{"formula": "A15 Ti₃Ir", "xc": "r²SCAN", "atomic volume [A^3/atom]": 16, "experimental value": "volume = 15.71 Å³/atom (diffraction)"}
{"formula": "Cs3Li2Br5", "sg": "Imm2", "xc": "PET-OMAD-S (machine-learned potential)", "bulk modulus K [GPa]": 16}
{"formula": "AgCuAl₂", "sg": "Cm, No. 8", "xc": "PBEsol", "atomic volume [A^3/atom]": 15}
{"formula": "TlRbSe", "sg": "F-43m", "xc": "HSE06", "formation enthalpy [eV/atom]": -0.7}
{"formula": "TiTa₃Si₂", "sg": "Fmm2, No. 42", "xc": "r²SCAN", "a [Å]": 5.014, "b-axis length [Å]": 8.731, "lattice constant c [Å]": 8.681, "density ρ [g/cm³]": 11.30, "mean distance to the closest neighbouring atom [Å]": 2.586, "shortest Ti–neighbor distance in the first coordination shell [Å]": 2.621}
{"formula": "AgCu₃", "sg": "Pmmm, No. 47", "xc": "SCAN+rVV10", "DOS near EF (about ±0.2 eV) [states/eV per atom]": 0.294}
{"formula": "In₂Ga₂AsP₂Sb", "sg": "P2, No. 3", "xc": "r²SCAN", "atomic volume [A^3/atom]": 26}
{"formula": "Ir2CuAl4", "sg": "R-3m", "case": "+2.25% shear strain between [1-100] and [11-20]", "xc": "PET-OMAD-S (machine-learned potential)", "remark": "without LO-TO splitting", "maximum zone-center phonon frequency (no LO-TO splitting) [cm^-1]": 365}